At the r2SCAN meta-GGA level, intermetallic AgCu in P4/mmm (remark: doubtful: the k-mesh, or the interpolation on it, may be too coarse) shows a lattice constant a of 2.774 Å and a lattice constant c of 3.754 Å. According to DFT-LDA, a sheet of Al4N3Cl3 (remark: doubtful) has an ionization energy of 6.49 eV. At the GGA-PBE level, Bi2O2Se in I4/mmm (uniaxial strain ε = -0.75% along [001]) shows an energy relative to the unstrained cell of 0.424 meV/atom and a uniaxial stress, positive in tension of -0.754 GPa. Experiment gives ErCoGa (Pnma) a volume of 17.64 Å³/atom (diffraction). At the GGA-PBE level, intermetallic ErCoGa in Pnma shows a volume of 17.3 Å³/atom.